crystal & space group & case & theory & remark & result & measured \\
\hline
NaY2AgSe4 & P2/m & -2% uniaxial strain along [010] & DFT (r2SCAN) & - & lowest optical phonon at the zone centre (negative if imaginary) 21.02 cm⁻¹ & - \\
TiSn2Se6 & P-31m & on the lattice of TiSn2S6 & DFT (LDA) & - & density of states within about 0.2 eV of the Fermi level 0.428 states/eV per atom & - \\
F1 H3 K2 Mg1 & Immm & -1% biaxial strain in the (001) plane & TASK & - & calculated smallest direct gap 6.862 eV & - \\
Mg1 S1 Se1 Te1 Zn2 & Cm & - & DFT (r2SCAN) & - & formation energy -0.9 eV per atom & - \\
Br1 I4 Rb5 & I4/mmm & - & PET-MAD-S 1.6 (machine-learned potential) & without LO-TO splitting & highest zone-center phonon 99 cm⁻¹ & - \\
Hf2S2SeTe & P3m1 & - & rev-vdW-DF2 & - & density of states within about 0.2 eV of the Fermi level 0.235 states/eV per atom & - \\
Ag1 Cd1 La1 P2 & P3m1 & - & DFT (r2SCAN) & - & formation energy -0.8 eV per atom & - \\
HfTaNbC2 & Imm2 & -2% biaxial strain in the (001) plane & DFT-PBEsol & - & lowest optical phonon at the zone centre (negative if imaginary) 131.4 cm⁻¹ & - \\
Co1 Mo3 & Immm & +1% uniaxial strain along [001] & r2SCAN+rVV10 & - & volume 15 Å³ per atom & - \\
O2 Rb1 Y1 & P6$_{3}$/mmc & on the lattice of CsYO2 & DFT-PBEsol & - & calculated band gap 3.3 eV & - \\
Au1 Ga6 La1 & P4/mmm & +2% biaxial strain in the (100) plane, other dimensions held & r2SCAN+rVV10 & - & density of states within about 0.2 eV of the Fermi level 0.262 states/eV per atom & - \\
O12 P1 Y6 & R-3 & - & DFT (r2SCAN) & - & formation energy -3.4 eV per atom & - \\
MoSn2 & I4/mcm & - & HSEsol+SOC & - & volume 20 Å³ per atom & - \\
In1 Mg4 Sn1 & P4/mmm & - & DFT (r2SCAN) & - & density of states within about 0.2 eV of the Fermi level 0.303 states/eV per atom & - \\
Co2 Sc1 Sn1 & Fm-3m & - & PBEsol+DMFT & - & largest lasting moment of a d shell in the paramagnet 0.493 μB; largest instantaneous moment of a d shell 1.434 μB; mass enhancement of the quasiparticles 2.056 & - \\
Cu1 Rh2 Ti1 & P4/mmm & - & DFT (r2SCAN) & - & resistivity times mean free path, ρλ (in the basal plane) 8.163 10⁻¹⁶ Ω m²; resistivity times mean free path, ρλ (along c) 15.10 10⁻¹⁶ Ω m² & - \\
silica (SiO$_{2}$) & I-42d & - & PET-OMAD-S+D3(BJ) (machine-learned potential) & - & volume 14 Å³ per atom & SiO2 (P3221): volume 12.55 Å³/atom (diffraction) \\
Al1 Mg3 Sc3 Zn2 & P-62m & - & DFT-PBEsol & - & bulk modulus 64 GPa & - \\
Mo3 N4 W1 & P3m1 & - & PET-OMat-S (machine-learned potential) & - & formation energy -0.2 eV per atom & - \\
B3 Ga1 Sb4 & Pmm2 & - & DFT (r2SCAN) & - & formation energy 0.3 eV per atom & - \\
HfSeTe & P3m1 & at 1.5 GPa & HSE06+D3(BJ) & - & calculated band gap 0.0 eV & - \\
Cu1 Ni4 Zr1 & F-43m & - & MS-B86bl & - & formation energy -0.4 eV per atom & - \\
La1 N2 O1 Ta1 & Ima2 & - & DFT (r2SCAN) & - & lowest optical phonon at the zone centre (negative if imaginary) 46.62 cm⁻¹; mean electronic relative permittivity 8.588; long-wavelength refractive index (mean over directions) 2.931 & - \\
Hf3 Mo1 Ru2 & P4/mmm & - & rMS-RPBEl & - & formation energy -0.6 eV per atom & - \\